[HSEsol+SOC] Al₃InN₄(112̄0) surface in R3m, 8.0 Å slab: ionisation energy = 5.9 eV
[DFT-PBEsol] HgAsP(112̄0) surface in P3m1, 5.2 Å slab: ionisation energy = 4.7 eV
[DFT (r2SCAN)] Sc4C2SSe in P-6m2, (11-20) surface, 8.6 Å film: ionisation energy = 4.4 eV
[DFT (r2SCAN)] Ag2CdGeSe3Te in Cm, (010) surface, 12.6 Å film: ionisation energy = 5.8 eV
[HISS] tin monosulfide (SnS) in I4/m, (100) slab, 11.1 Å slab: ionisation energy = 5.8 eV [expt.: SnS (Pnma): ionisation energy 4.71 eV (single crystal, (100) face, XPS valence band edge and secondary electron cutoff)]
[HSE06+D3(BJ)] Sn₂HfS₄Se₂ in C2/m, isolated sheet, 2-layer: ionisation energy = 6.6 eV
[TASK] Mo₂WS₅Te, isolated sheet (remark: doubtful): ionisation energy = 5.2 eV
[hybrid DFT (HSE06)] Zn₂TlRbSb₂(112̄0) surface in P3̄m1, 4.5 Å slab: ionisation energy = 4.3 eV
[PBEsol+U] Cu₂MgSiSe₃Te(010) surface in Cm, 12.2 Å slab: ionisation energy = 5.6 eV
[r2SCAN+D3(BJ)-ATM] tetragonal zircon BiVO4 in I41/amd, (100) surface, 7.3 Å film: ionisation energy = 7.7 eV
[DFT (LDA)] yttrium indium oxide (YInO₃) in Pnma, (001) slab, 10.9 Å slab: ionisation energy = 6.0 eV
[DFT-PBEsol] AlAg₂BSe₄(100) surface in I4̄, 11.5 Å slab: ionisation energy = 5.6 eV
[hybrid DFT (HSE06)] Ga2MnWO8 in Cmmm, (010) surface, 10.0 Å film: ionisation energy = 8.2 eV
[HISS+SOC] Ba₇Sb₄O(001) surface in C2/m, 9.7 Å slab: ionisation energy = 3.1 eV
[HLE16] CsRbZn2P2 in P-3m1, (11-20) surface, 10.2 Å film: ionisation energy = 3.9 eV
[DFT-PBEsol] potassium cyanide (KCN) in Pmmn, (001) slab, 21.1 Å slab: ionisation energy = 6.4 eV
[optB88-vdW] Au₄Si, (110)-oriented slab, thickness of about 8 Å, with substitution of the outermost Au by Cu: ionisation energy = 5.2 eV
[DFT (LDA)] ZnSnSSe in R3m, isolated sheet, 2-layer (remark: doubtful): ionisation energy = 5.5 eV
[HSEsol] CdCa₂As₂(010) surface in Cmc2₁, 16.2 Å slab: ionisation energy = 3.6 eV
[r2SCAN+D4] LaI3 in Cmcm, sheet, 2 layers: ionisation energy = 6.3 eV
[hybrid DFT (HSE06)] Ga₂In₃PSb₄(010) surface in Imm2, 8.8 Å slab: ionisation energy = 4.8 eV
[DFT (LDA)] RhBaO₆I(112̄0) surface in P312, 7.9 Å slab: ionisation energy = 5.5 eV
[DFT (r2SCAN)] Ga₃InPAs₃(112̄0) surface in R3m, 10.1 Å slab: ionisation energy = 5.2 eV
[DFT (LDA)] Mo₂Se₃Te, isolated sheet (remark: doubtful): ionisation energy = 5.5 eV
[DFT (LDA)] Sn₄TiS₈Se₂ in C2/m, isolated sheet, 2-layer: ionisation energy = 6.3 eV
[HISS] CdPb₅S₆(010) surface in C2/m, 18.5 Å slab: ionisation energy = 5.0 eV
[r2SCAN+SOC] hexalithium uranate (Li₆UO₆) in R3̄m, (101̄1) slab, 10.3 Å slab: ionisation energy = 4.7 eV
[HSEsol] Cs₂TeCl₄Br₂(100) surface in I4/mmm, 11.3 Å slab: ionisation energy = 6.8 eV
[MS-PBEl] Cs2Cd2SnTe4 in C2/m, (010) surface, 9.3 Å film: ionisation energy = 3.9 eV
[hybrid DFT (HSE06)] Mg2STe in I-42d, (110) surface, 4.3 Å film: ionisation energy = 6.7 eV
[DFT-PBEsol] SnPb₃S₄(010) surface in C2/m, 8.3 Å slab: ionisation energy = 4.5 eV
[hybrid DFT (HSE06)] CuNiSbS3 in P212121, (010) surface, 7.4 Å film: ionisation energy = 5.7 eV